Within PBE+U, NaVCr3O8 in #8 is found to have a mean atomic volume of 11 Å3/atom. Within GGA-PBEsol, ordered Sc0.6In0.2Ga0.2N in #8 (+2.4% biaxial strain parallel to (001)) is found to have a mean atomic volume of 11 Å3/atom. Y2Sc3N5 in C2/m was studied in MACE-MPA-0 (machine-learned potential), where its mean atomic volume equals 13 Å3/atom. PbSnPSb in R3m was studied in PBE+D3(BJ), where its mean atomic volume equals 36 Å3/atom. Si2CGe in P-4m2 (+2% biaxial strain in the (001) plane) was studied in GFN1-xTB (tight binding), where its mean atomic volume equals 17 Å3/atom. Within SevenNet-0 (machine-learned potential), hexagonal close-packed tin is found to have a mean atomic volume of 28 Å3/atom. In experiments on Sn (I41/amd), the volume is 27.05 Å³/atom (diffraction). Within GGA-PBE, WNbAl6 in #123 is found to have a mean atomic volume of 16 Å3/atom. ordered Sb0.5P0.5AsAl in #8 was studied in GGA-PBE, where its mean atomic volume equals 25 Å3/atom. Within r²SCAN, rutile germanium dioxide (+1% biaxial strain parallel to (001)) is found to have a mean atomic volume of 9 Å3/atom. In experiments on unstrained GeO2 (P42/mnm), the volume is 9.26 Å³/atom (diffraction). Within GGA-PBE, Al3B5C in #38 is found to have a mean atomic volume of 9 Å3/atom. orthorhombic chromium monoboride was studied in GGA-PBEsol, where its mean atomic volume equals 8 Å3/atom. When it is measured, the volume is 8.50 Å³/atom (diffraction). BaPbZr2O6 in #123 was studied in SevenNet-l3i5 (machine-learned potential), where its mean atomic volume equals 15 Å3/atom. Within GGA-PBE, ScGa2AlO6 in #8 is found to have a mean atomic volume of 11 Å3/atom. Within DFT-LDA, rocksalt tin selenide is found to have a mean atomic volume of 26 Å3/atom. When it is measured, the volume is 27.27 Å³/atom (diffraction). Within SevenNet-0 (machine-learned potential), GaAl2AsSb2 in #156 is found to have a mean atomic volume of 28 Å3/atom. Pt7NiGeSi7 in #6 (+2.4% uniaxial strain parallel to [010]) was studied in GGA-PBE, where its mean atomic volume equals 15 Å3/atom. HfTi4N5 in I4/m (+2% uniaxial strain along [001]) was studied in r²SCAN, where its mean atomic volume equals 10 Å3/atom. silver antimony telluride in #166 was studied in MACE-MPA-0 (machine-learned potential), where its mean atomic volume equals 29 Å3/atom. Experimentally, AgSbTe2 (P4/mmm) has a volume of 27.91 Å³/atom (293 K, diffraction). Within GGA-PBE, tetragonal strontium carbide in #139 (+1.5% uniaxial strain parallel to [110]) is found to have a mean atomic volume of 19 Å3/atom. As measured, unstrained SrC2 (I4/mmm) has a volume of 19.09 Å³/atom (diffraction). Within rev-vdW-DF2, ordered TaAs0.5P0.5 in #44 is found to have a mean atomic volume of 17 Å3/atom. SrSnNbTiO6 in #216 was studied in GGA-PBE, where its mean atomic volume equals 13 Å3/atom. Fe3CoNi2 in #47 (P = 2.5 GPa) was studied in CHGNet 0.3.0 (machine-learned potential), where its mean atomic volume equals 11 Å3/atom. Within MACE-MPA-0 (machine-learned potential), silicon carbide in #156 (remark: doubtful: it relaxed to a cell whose proportions differ from the given one's by over 8%) is found to have a mean atomic volume of 10 Å3/atom. When SiC (R3m) is measured, the volume is 10.33 Å³/atom (diffraction). Within rev-vdW-DF2, AuSbF4 in Cmmm is found to have a mean atomic volume of 19 Å3/atom.